Calculated properties

Q: What does PBEsol+D3(BJ) give for Cs₃FH₂ (Immm)?
A: The E_f is -1.28 eV per atom.

Task: estimate the MACE-MPA-0 (machine-learned potential) result for Co₃Fe₂Ga₂Rh (Fmmm).
Answer: E_f -0.21 eV per atom

Q: What does LDA give for inverse Heusler Fe₂GaNi?
A: The E_f is -0.19 eV per atom.

Q: What does rMS-RPBEl give for AlGaScZn₂ (Imm2) (remark: doubtful: it includes the strain energy of another functional's geometry)?
A: The E_f is -0.33 eV per atom.

Task: estimate the PET-MAD-S 1.6 (machine-learned potential) result for Ca₄ClF₇ (Pm).
Answer: E_f -3.98 eV per atom

Task: estimate the r2SCAN-L result for Pt₂V (I4/mmm).
Answer: E_f -0.44 eV per atom
As measured, Pt2V (Immm) has a formation enthalpy of -111.6 kJ/mol (direct synthesis calorimetry at 1473 K).

Task: estimate the PET-OMat-S (machine-learned potential) result for manganese disilicide (I4/mcm).
Answer: E_f -0.22 eV per atom

Q: What does r2SCAN+D3(BJ)-ATM give for Ba2ScNaO4 (P4/mmm)?
A: The E_f is -2.83 eV per atom.

Q: What does PBEsol give for CN₃Ti₄ (I4/mmm) (remark: doubtful: two programs disagree under PBEsol)?
A: The E_f is -1.71 eV per atom.

Q: What does PET-OMat-S (machine-learned potential) give for CdHg2S3 (Cc)?
A: The E_f is -0.30 eV per atom.

Task: estimate the PET-OMAD-S (machine-learned potential) result for IrRu₃ (P6₃/mmc).
Answer: E_f -0.04 eV per atom

Q: What does OFR2 give for As₂BaHf (R-3m)?
A: The E_f is -1.19 eV per atom.

Q: What does PBEsol give for ScSnY (P4/nmm)?
A: The E_f is -0.71 eV per atom.

Q: What does r²SCAN give for IrAl3 (Pm-3n)?
A: The E_f is -0.67 eV per atom.

Task: estimate the HSE06 result for bismuth orthoniobate (C2/c).
Answer: E_f -2.12 eV per atom

Q: What does r²SCAN give for CuMg₂Ta (I4/mmm)?
A: The E_f is 0.29 eV per atom.